Na2SnGeCl6 in R3 was studied in HSE, where its computed minimum vertical band gap equals 4.744 eV. Sn3As4 in No. 220 was studied in HSE, where its computed minimum vertical band gap equals 0.532 eV. Within rev-vdW-DF2, scheelite-type bismuth(III) arsenate is found to have a computed minimum vertical band gap of 2.934 eV. Within PBE0, Ca4OS3 in No. 31 is found to have a computed minimum vertical band gap of 4.582 eV. Sn2BeMgP2As2 in No. 1 was studied in GGA-PBEsol, where its computed minimum vertical band gap equals 0.758 eV. InGaAl3N5 in R3m (+3% biaxial strain in the (0001) plane, other dimensions held) was studied in HSE, where its computed minimum vertical band gap equals 2.393 eV. cesium hexafluoroaurate (CsAuF6) in No. 148 was studied in DD-PBE0, where its computed minimum vertical band gap equals 7.236 eV. Within r2SCANh, InSnRbBr4Cl2 in No. 5 ((001)-plane biaxial strain: -2.4%) is found to have a computed minimum vertical band gap of 3.299 eV. Within r2SCAN+D3(BJ), lithium iodide (LiI) in No. 164 (uniaxial strain ε = -0.5% along [1-100]) is found to have a computed minimum vertical band gap of 4.831 eV. As measured, unstrained LiI (NaCl structure, Fm-3m) has a band gap of 6.1 eV. Within r2SCAN+rVV10, yttrium sesquiselenide (Y2Se3) in No. 166 (lattice fixed to that of Sc2Se3) is found to have a computed minimum vertical band gap of 1.974 eV. Within HSE, InAl3Sb4 in R3m (on the lattice of GaAl3Sb4) is found to have a computed minimum vertical band gap of 1.540 eV. Within HSE12s, Ga2B5N6P in No. 160 (remark: doubtful) is found to have a computed minimum vertical band gap of 1.495 eV. Within DD-PBE0, 15R-SiC in R3m (+1.6% biaxial strain in the (11-20) plane) is found to have a computed minimum vertical band gap of 4.187 eV. Experimentally, unstrained SiC (3C, F-43m) has a smallest direct gap of 5.8 eV (X5v-X1c critical point transition, assigned with band calculation, reflectivity). MgHfN2 in I41/amd (+3.6% uniaxial strain along [100], other dimensions held) was studied in GGA-PBEsol, where its computed minimum vertical band gap equals 0.751 eV. Within HISS+SOC, Sr2ScBiO6 in I4/m is found to have a computed minimum vertical band gap of 4.540 eV. Within GW (G₀W₀@HSE06), Sc2RbCl7 in No. 65 ((001)-plane biaxial strain: -1.5%) is found to have a computed minimum vertical band gap of 5.444 eV. Within M06, tetragonal SiS2 in I-42d (+1.6% biaxial strain in the (110) plane) is found to have a computed minimum vertical band gap of 5.111 eV. Within DD-RSH-CAM, TaAg7O6 in No. 146 is found to have a computed minimum vertical band gap of 2.307 eV. Within DD-RSH-CAM, Al3AsSb2 in I-4m2 (-3.6% biaxial strain in the (001) plane) is found to have a computed minimum vertical band gap of 1.525 eV. Within r²SCAN, GaZn2AgSe4 in No. 121 (uniaxial strain ε = +2.4% along [110]) is found to have a computed minimum vertical band gap of 1.216 eV. Within HSE, Sc2SbAsO6 in R3m is found to have a computed minimum vertical band gap of 5.268 eV. CuGaCl4 in I-4 (-1% biaxial strain in the (001) plane) was studied in MS2, where its computed minimum vertical band gap equals 2.286 eV. BSi2As in No. 122 ((001) plane strained biaxially by +1.5%, remaining dimensions unchanged) was studied in B3PW91, where its computed minimum vertical band gap equals 1.118 eV, its strain energy per atom equals 5.945 meV atom⁻¹ and its ⟨σ∥⟩ (tension positive) equals 3.917 GPa. zinc-blende ZnS in No. 216 (uniaxial strain ε = -3% along [001]) was studied in SCAN+rVV10, where its computed minimum vertical band gap equals 2.631 eV. In experiments on unstrained ZnS (zincblende, F-43m), the band gap is 3.7 eV (300 K). B2PSb in No. 160 (uniaxial strain ∥ [0001]: +1.5%, transverse dimensions constant) was studied in HSE, where its computed minimum vertical band gap equals 1.749 eV. elpasolite AlLiK2H6 ((001)-plane biaxial strain: -0.8%) was studied in r2SCAN+D3(BJ)-ATM, where its computed minimum vertical band gap equals 3.658 eV. In2LaCsI6 in No. 146 ((0001) plane strained biaxially by +1.6%, remaining dimensions unchanged) was studied in HSE03, where its computed minimum vertical band gap equals 3.087 eV. 2H-tungsten diselenide ([11-20], [1-100] shear strain component = +1.2%) was studied in HSE06+D3, where its computed minimum vertical band gap equals 2.039 eV, its strain energy per atom equals 0.783 meV atom⁻¹ and its shearing stress equals 1.037 GPa. In experiments on unstrained WSe2 (P63/mmc), the smallest direct gap is 1.69 eV (0 K, reflectance of the A exciton). Hg5Cd3S6Se2 in No. 156 was studied in sX-LDA, where its computed minimum vertical band gap equals 0.195 eV. CdMgSe2 in P4/mmm (on the lattice of CdMgS2) was studied in HSE (remark: doubtful), where its computed minimum vertical band gap equals 1.818 eV. scandium oxybromide (ScOBr) in No. 129 was studied in evGW0@PBEsol, where its computed minimum vertical band gap equals 6.579 eV. Within r2SCAN+SOC, cotunnite hafnia is found to have a computed minimum vertical band gap of 3.926 eV. Measurements on HfO2 (phase not stated) find a smallest direct gap of 5.9 eV.